Calculated properties

AuGe$_5$Pt$_5$SnTi$_5$Y (Pmm2, orthorhombic) | r2SCAN | formation energy -0.90 eV/atom
AsCoTe (P2$_1$3, cubic) | r2SCAN+rVV10 | bulk modulus B 120 GPa
O$_{12}$ReTe$_2$V (P2$_1$, monoclinic) | HSE06 | calculated minimum direct band gap 3.06 eV | calculated band gap with SOC 2.92 eV
Ni$_9$Sb$_8$ (P$\bar{6}$m2, hexagonal), compare: mixture | BEEF-vdW against the same mixture relaxed again | ΔE vs. competing-phase mixture (BEEF-vdW) 19 meV per atom
HLi$_2$O$_4$V (P2$_1$, monoclinic) | r2SCAN+rVV10 | rigidity modulus 20 GPa | Young's modulus E 52 GPa
O$_8$Si$_2$V$_3$ (Cmce, orthorhombic) | HSE06 | calculated minimum direct band gap 1.88 eV | volumetric mass density 4.28 g/cc | signed distance to the hull of all other phases (positive above) 50 meV per atom
As$_2$Ca$_3$CdSe$_2$Zn (R3m, rhombohedral) | HSE06 | calculated minimum direct band gap 1.54 eV
AgCdBeAlS4 (Pc) | HSE06 | calculated E$_{gap}$ 3.37 eV
Re$_5$WZr$_3$ (R$\bar{3}$, rhombohedral), (0001) surface | r2SCAN | E$_{surf}$ 2.94 J/m^2
Pt$_4$YZn (F$\bar{4}$3m, cubic) | PBEsol | volume 17.3 Å³ per atom
CaNiPt4 (P-6m2) | r2SCAN | total magnetic moment per atom 0.00 μB/atom
Sc6Sn2O (P-3m1) | r2SCAN (remark: the magnetic order is undecided) | total magnetic moment per atom 0.54 μB/atom
Al$_6$As$_4$BeSe$_4$ (F$\bar{4}$3m, cubic) | HSE06 | calculated E$_{gap}$ 2.42 eV
As$_6$Ge$_4$O$_{24}$Zn (R$\bar{3}$, rhombohedral) | r2SCAN+rVV10 | total magnetic moment per atom 0.00 μB/atom
IrO$_6$Sn$_2$ (Pmma, orthorhombic) | r2SCAN | rigidity modulus 99 GPa | Young's modulus E 261 GPa
Hf$_2$KSc$_5$Se$_{12}$ (C2/m, monoclinic) | r2SCAN+rVV10 | bulk modulus B 32 GPa
Ba$_4$Ga$_8$Ge$_{15}$ (I$\bar{4}$2m, tetragonal), P-for-Ge substitution (P$_{\mathrm{Ge}}$) | derived from HSE06, and from a hydrogen-like model (on r2SCAN's band mass), and from the study of a defect (r2SCAN, against HSE06's band edges) | formation energy of ionized P with the Fermi level at the conduction band minimum 0.44 eV
CuAu2TaS4 (P-42m) | r2SCAN | volumetric mass density 6.59 g/cc | signed distance to the hull of all other phases (positive above) 104 meV per atom | cohesive energy E$_c$ 4.33 eV/atom
In14AlSb3As12 (I-4) | HSE06 | total magnetic moment per atom 0.00 μB/atom
Al$_5$Co$_6$Y$_7$ (Pmc2$_1$, orthorhombic) | r2SCAN | formation energy -0.28 eV/atom
Ba$_2$P$_2$S$_6$ (P$\bar{3}$m1, trigonal) | HSE06 | calculated minimum direct band gap 2.68 eV; vs lab value: Ba2P2S6 (P21/c): band gap 4.3 eV (powder, 295 K, UV-vis diffuse reflectance)
Ag$_2$Nb$_3$O$_9$ (P1, triclinic) | r2SCAN | volume 12.6 Å³ per atom
Pd11Ag24Sb (Cm) | r2SCAN | volumetric mass density 10.78 g/cc | signed distance to the hull of all other phases (positive above) 41 meV per atom | cohesive energy E$_c$ 3.31 eV/atom | electronic density of states at the Fermi level N(E$_F$) 0.27 per eV per atom
HfO$_6$Sr$_2$Ti (Pc, monoclinic), (001) surface | r2SCAN | E$_{surf}$ 1.45 J/m^2
I$_2$O$_{12}$Zn$_5$ (R3, rhombohedral) | r2SCAN | formation energy -0.99 eV/atom
Ti2Al4C5 (R-3m) | r2SCAN | bulk modulus B 200 GPa
LaP$_2$Ru$_2$ (P2$_1$/m, monoclinic), He interstitial (He$_{\mathrm{i}}$) | r2SCAN (remark: in a cell of 20 atoms, with one La atom pushed out of its site) | He binding energy (one added atom) -0.69 eV | relaxation volume of one He interstitial 3.2 Å^3
MgO$_4$Zn$_3$ (Pmn2$_1$, orthorhombic) | an optimally tuned hybrid with spin-orbit coupling | calculated E$_{gap}$ 4.18 eV; vs lab value: MgO4Zn3 (alloy, P63mc): band gap 3.83 eV (film, optical absorption)
Li$_2$MnTe$_2$ (P$\bar{3}$m1, trigonal) | r2SCAN | volume 23.5 Å³ per atom
VW (Pm$\bar{3}$m, cubic) | RPA on RPBE's orbitals, for r2SCAN's lowest face | γ$_{RPA}$ 3.26 J/m^2
F$_4$Hg$_3$Zn (R$\bar{3}$, rhombohedral) | r2SCAN+rVV10 | volume 20.9 Å³ per atom
BiNaTe$_2$ (R$\bar{3}$m, rhombohedral) | r2SCAN+rVV10 | total magnetic moment per atom 0.00 μB/atom